Simulation summary

## monoclinic CoCuGeSi (space group Pm), +1.6% uniaxial strain along [010]
GGA-PBEsol results
volume: 13.0 Å³/atom

## hexagonal MoN (space group P6$_3$/mmc)
GGA-PBEsol results
volume: 9.8 Å³/atom
measured: MoN (P63mc): volume = 10.01 Å³/atom (diffraction)

## rhombohedral BiAsSeTe$_2$ (space group R3m)
PBE+D3(BJ) results
volume: 28.4 Å³/atom

## cubic Zn$_4$WO$_7$ (space group F-43m), -2% biaxial strain in the (111) plane
DFT-LDA results
volume: 12.1 Å³/atom

## monoclinic ordered Sn$_{0.5}$Si$_{2.5}$C (space group Cm), -1.5% biaxial strain in the (001) plane
MACE-MPA-0 (machine-learned potential) results
volume: 16.2 Å³/atom

## monoclinic GaAlNP (space group Cm)
GGA-PBE results
volume: 15.5 Å³/atom

## monoclinic Ba$_3$Cd$_2$As$_4$ (space group C2/m), -2.4% uniaxial strain along [010]
PET-MAD-S 1.6+D3(BJ) (machine-learned potential) results
volume: 29.0 Å³/atom
measured: unstrained Ba3Cd2As4 (C2/m): volume = 29.56 Å³/atom (296 K, diffraction)

## orthorhombic Hf$_2$NbTa$_2$C$_5$ (space group Imm2)
GGA-PBE results
volume: 11.7 Å³/atom

## tetragonal V$_2$O$_5$ (space group I4/mmm), at 2 GPa
PET-OMAD-S (machine-learned potential) results
volume: 15.0 Å³/atom
measured: V2O5 (Pmmn) at ambient pressure: volume = 12.91 Å³/atom (diffraction)

## rhombohedral SbBN$_2$ (space group R3m), -2.4% biaxial strain in the (0001) plane
PET-OMAD-S (machine-learned potential) results
volume: 10.1 Å³/atom

## tetragonal AlTaO$_4$ (space group I-4m2)
GGA-PBE results
volume: 11.8 Å³/atom
measured: AlTaO4 (C2/m): volume = 11.73 Å³/atom (diffraction)

## Sc2InAlO6 (space group R3), at 2 GPa
MACE-MPA-0 (machine-learned potential) results
volume: 11.3 Å³/atom

## Ti2CS2 (space group I4/mmm)
PBE+D3(BJ) results
volume: 16.6 Å³/atom

## cubic HfO$_2$
GGA-PBEsol results
volume: 10.7 Å³/atom
measured: volume = 11.15 Å³/atom (diffraction)

## wurtz-stannite Li$_2$CdSnS$_4$, -1.5% biaxial strain in the (010) plane
r²SCAN results
volume: 22.5 Å³/atom
measured: unstrained Li2CdSnS4 (Pmn21): volume = 22.48 Å³/atom (296 K, diffraction)

## trigonal ordered W$_{0.5}$Mo$_{0.5}$N (space group P3m1)
rVV10 results
volume: 12.1 Å³/atom

## fergusonite YNbO$_4$
r²SCAN results
volume: 12.3 Å³/atom
measured: volume = 12.22 Å³/atom (diffraction)

## NbVN2 (space group Imm2)
GGA-PBEsol results
volume: 9.6 Å³/atom

## 2H-WSe2 (space group P63/mmc), +0.5% biaxial strain in the (0001) plane
PBE+D3(BJ) results
volume: 20.0 Å³/atom
measured: unstrained WSe2 (P63/mmc): volume = 20.15 Å³/atom (diffraction)

## Ca4SnPbO8 (space group P2/m), -2% biaxial strain in the (100) plane
r²SCAN results
volume: 13.1 Å³/atom

## triclinic YIn$_2$Ga$_9$N$_{12}$ (space group P1), +3% biaxial strain in the (010) plane
GFN1-xTB (tight binding) results
volume: 13.8 Å³/atom

## trigonal PbSi$_2$CGe$_2$ (space group P3m1)
GGA-PBEsol results
volume: 18.2 Å³/atom

## rhombohedral GaInAsSb (space group R3m)
PET-OMat-S (machine-learned potential) results
volume: 30.2 Å³/atom

## hexagonal InBNAs (space group P-6m2)
vdW-DF-cx results
volume: 18.0 Å³/atom

## rhombohedral ordered CdSe$_{0.5}$Te$_{0.5}$ (space group R3m)
revPBE results
volume: 33.7 Å³/atom

## orthorhombic In (space group Cmce)
r²SCAN results
volume: 28.5 Å³/atom
measured: In (I4/mmm): volume = 26.02 Å³/atom (diffraction)

## CdCl2 (space group R-3m)
r2SCAN+rVV10 results
volume: 24.6 Å³/atom
measured: volume = 24.94 Å³/atom (diffraction)

## trigonal Cd$_3$H$_4$O$_5$ (space group P-3m1)
rev-vdW-DF2 results
volume: 10.8 Å³/atom

## rhombohedral CoNi$_3$Si$_4$ (space group R3)
GGA-PBEsol results
volume: 10.9 Å³/atom

## monoclinic TiTaWSi$_6$ (space group P2), -1.5% uniaxial strain along [001]
PET-OMat-S (machine-learned potential) results
volume: 14.0 Å³/atom

## orthorhombic ordered In$_{0.5}$Ga$_{0.5}$Sb (space group Pmmn), at 2 GPa
GGA-PBEsol results
volume: 24.6 Å³/atom

## rhombohedral Li$_{16}$Ta$_2$N$_8$O (space group R-3), -1.5% biaxial strain in the (0001) plane
GGA-PBE results
volume: 9.6 Å³/atom